DFT results

HSE06 gives La3WO7 (Pnma, No. 62) (remark: without LO-TO splitting) an ω_max(Γ) of 765 cm^-1.

r2SCAN+U predicts that Y2MnFeO6 (P2_1/c, No. 14) has a crystal density of 5.65 g/cc and a ΔE vs. competing phases of 20 meV per atom.

r2SCAN+rVV10 gives CaTh2Bi3 (Immm, No. 71) a crystal density of 9.27 g/cc, a ΔE vs. competing phases of 1 meV per atom, an E_coh per atom of 4.66 eV/atom and a DOS at the Fermi level of 0.42 per eV per atom.

DD-RSH-CAM with spin-orbit coupling gives MgCdZn2S4 (I-42m) an offset of the lowest direct gap above the band gap calculated with DD-RSH-CAM of 0.00 eV.

r2SCAN gives MgZnTe2 (P-4m2, No. 115) a r2SCAN-BTE κl ∥ a at 300 K of 12.52 W/m·K, a r2SCAN lattice thermal conductivity κL in the b direction at 300 K from the phonon Boltzmann equation of 12.52 W/m·K, a lattice thermal conductivity κL in the c direction at 300 K from the phonon BTE with the r2SCAN functional of 10.63 W/m·K, a mean free path above which phonons carry half of the heat at 300 K (Boltzmann transport, r²SCAN) of 198.9 nm, an isotope-pure κph at T = 300 K, averaged over directions (BTE, r2SCAN) of 12.37 W/m·K and a relative weight of four-phonon processes in the scattering of heat-conducting phonons at 300 K (r2SCAN Boltzmann transport) of 19.2 %.

r2SCAN predicts that YHf2N3 (P-3m1, No. 164) has a crystal density of 10.90 g/cc, a ΔE vs. competing phases of 16 meV per atom and a DOS at the Fermi level of 0.25 per eV per atom.

r2SCAN gives V3Re (Fm-3m) a modulus of elasticity in shear of 60 GPa and a Young's modulus of 165 GPa.

HSE06 predicts that 2H-CuAlO2 (P63/mmc) has a calculated energy gap of 3.50 eV.

r2SCAN predicts that Na6Au2Zn (R-3m, No. 166) has a crystal density of 4.43 g/cc, a ΔE vs. competing phases of 16 meV per atom, an E_coh per atom of 1.83 eV/atom and a DOS at the Fermi level of 0.22 per eV per atom.

r2SCAN with the coupling to phonons gives Sc4As3S (Cmmm, No. 65) a Sommerfeld constant from r2SCAN with any spin-orbit coupling correction included of 5.26 mJ/(mol K²).

r2SCAN+U predicts that ScMo2O6 (P2_1, No. 4) has an incompressibility of 215 GPa.

r2SCAN predicts that ScFe6Ge4 (R-3m) has a crystal density of 7.44 g/cc, a ΔE vs. competing phases of -5 meV per atom, an E_coh per atom of 4.55 eV/atom and a DOS at the Fermi level of 0.26 per eV per atom.

r2SCAN gives ScNb2C3 (Pnma) a mean imaginary relative permittivity ε″ due to interband transitions in the 800–2500 nm range of 22.9, a volume-normalized absorption cross-section of a small spherical particle in water, averaged over λ = 700–1350 nm of 9.0 μm² per μm³ and a volume-normalized absorption cross-section of a small spherical particle in water, averaged over λ = 400–700 nm of 11.2 μm² per μm³.

When LaOF (R-3m) is measured, the formation enthalpy is -1211 kJ/mol (powder, 298 K, oxide melt drop solution calorimetry). r2SCAN predicts that rhombohedral lanthanum oxyfluoride (R-3m, No. 166) has an enthalpy of formation of -4.16 eV/atom.

derived from AMSET without the carriers' screening of phonons (r2SCAN's bands fitted to HSE06's, with spin-orbit coupling), and from the phonons' Boltzmann equation (r2SCAN) predicts that Hf2ZrN4 (C2/m, No. 12) (temperature: 300) has a peak n-type ZT at 600 K with the lattice thermal conductivity scaled from 300 K of 0.063.

r2SCAN+U gives CaFeO2 (P-421m) (gap: own, wavelength: 589, thickness: 500) a calculated absorption onset offset E_onset − Eg of 0.12 eV, a calculated Kane parameter Ep for the transition across the lowest direct bandgap of 1.23 eV, a real refractive index (589 nm) of 2.28 and an optical anisotropy Δn (589 nm) of 0.211.